DFT results

crystal	symmetry	method	atomic volume [A^3/atom]	experiment
Pt	-	DFT (PBE)	15.6	volume 15.08 Å³/atom (diffraction)
AgSiF6	P-1	SevenNet-l3i5 (machine-learned potential)	13.2	-